Calculations on monoclinic Zn2HgSe2Te (Cm) with r2SCAN yield a frequency of the lowest Γ-point optical mode (negative values denote imaginary frequencies) of 21.47 cm^-1.

With SevenNet-0 (machine-learned potential), we obtain for triclinic InPO2S2 (P1) an arithmetic mean of the Voigt and Reuss shear moduli of 8.39 GPa, a Hill Young's modulus EH of 21.33 GPa, a Poisson's ratio from the Hill-averaged bulk and shear moduli of 0.271, a polycrystalline longitudinal sound velocity of 2.987 km s⁻¹, a transverse elastic wave velocity in the polycrystal of 1.676 km s⁻¹ and a Debye temperature ΘD from the average sound velocity of 197.0 K.

With LDA, we obtain for monoclinic InSiS3 (C2/m) a mean atomic volume of 20.9 Å³ per atom.

With RPA@r²SCAN, we obtain for monoclinic Ti2NbC (titanium niobium carbide) (C2/m) a ΔEf of -0.43 eV per atom.

Calculations on hexagonal RbBrF2 (P63/mmc) with AM05 yield a mean atomic volume of 27.8 Å³ per atom.

With LDA, we obtain for hexagonal indium phosphide (P63/mmc) a mean atomic volume of 20.2 Å³ per atom. In the lab, InP (F-43m) shows a volume of 25.03 Å³/atom (diffraction).

Calculations on orthorhombic intermetallic BaPdZn2Ga (Imm2) (at 2 GPa) with rev-vdW-DF2 yield a mean atomic volume of 21.3 Å³ per atom.

With BLYP, we obtain for rhombohedral NaBa2CsCl6 (sodium barium cesium chloride) (R3) a mean atomic volume of 39.2 Å³ per atom.

Calculations on trigonal Ti6O (titanium oxide) (P-31m) ((11-20) biaxial strain, ε = +1%) with GFN1-xTB (tight binding) (remark: without LO-TO splitting) yield a highest optical phonon frequency at Γ of 310 cm^-1.

Calculations on trigonal Mg2Zn4S5Se (P3m1) with PBEsol (remark: without LO-TO splitting) yield a highest optical phonon frequency at Γ of 406 cm^-1.

Calculations on trigonal V2TeSe3 (P-3m1) with HSE06+D3(BJ) (remark: doubtful: the cell and its end members may not have kept one structure) yield an alloy formation enthalpy from the P-3m1 parent compounds VTe2 and VSe2 of -9.582 meV atom⁻¹.

With HISS, we obtain for rhombohedral GeSi9 (R3m) a me* of 0.25 m0.